Computed values

F7 K3 Th1 (Cm)
functional: G0W0 with the Bethe-Salpeter equation (from r²SCAN)
computed optical band gap (G0W0-BSE): 8.97 eV
lowest direct excitonic transition energy from G₀W₀ and the Bethe–Salpeter equation: 9.04 eV
computed exciton binding energy E$_{b}$ accounted for in the optical band gap: 1.54 eV

LiTCB (LiBC$_{4}$N$_{4}$) (P$\bar{4}$3m)
functional: G0W0 with the Bethe-Salpeter equation (from r²SCAN)
remark: estimated for the indirect exciton, with the direct one at 7.06 eV
computed optical band gap (G0W0-BSE): 6.94 eV

potassium metazirconate (K$_{2}$ZrO$_{3}$) (Pnma)
functional: G0W0 with the Bethe-Salpeter equation (from r²SCAN)
computed optical band gap (G0W0-BSE): 5.21 eV
lowest direct excitonic transition energy from G₀W₀ and the Bethe–Salpeter equation: 5.22 eV
computed exciton binding energy E$_{b}$ accounted for in the optical band gap: 0.88 eV

lithium tellurate (Li$_{2}$TeO$_{4}$) (P2$_{1}$/c)
functional: G0W0 with the Bethe-Salpeter equation (from r²SCAN)
remark: estimated for the indirect exciton, with the direct one at 4.57 eV
computed optical band gap (G0W0-BSE): 4.41 eV

Bi1 Cl1 O2 Pb1 (Cmcm)
functional: G0W0 with the Wannier-Mott model (from r²SCAN)
remark: with the binding by the Wannier-Mott model
computed optical band gap (G0W0-BSE): 3.34 eV
lowest direct excitonic transition energy from G₀W₀ and the Bethe–Salpeter equation: 3.36 eV
lab value: optical gap 2.45 eV (at an unstated temperature, by diffuse reflectance, on a powder)

Hg2ZnTe3 (Cc)
functional: G0W0 with the Wannier-Mott model (from r²SCAN)
remark: with the binding by the Wannier-Mott model
computed optical band gap (G0W0-BSE): 0.49 eV
lowest direct excitonic transition energy from G₀W₀ and the Bethe–Salpeter equation: 0.49 eV

Mg1 Se4 Zn3 (I$\bar{4}$2m)
functional: G0W0 with the Wannier-Mott model (from r²SCAN)
remark: with the binding by the Wannier-Mott model
computed optical band gap (G0W0-BSE): 3.11 eV
lowest direct excitonic transition energy from G₀W₀ and the Bethe–Salpeter equation: 3.11 eV

Ba4ZrTi3O12 (I4mm)
functional: G0W0 with the Bethe-Salpeter equation (from r²SCAN)
computed optical band gap (G0W0-BSE): 3.32 eV
computed exciton binding energy E$_{b}$ accounted for in the optical band gap: 0.48 eV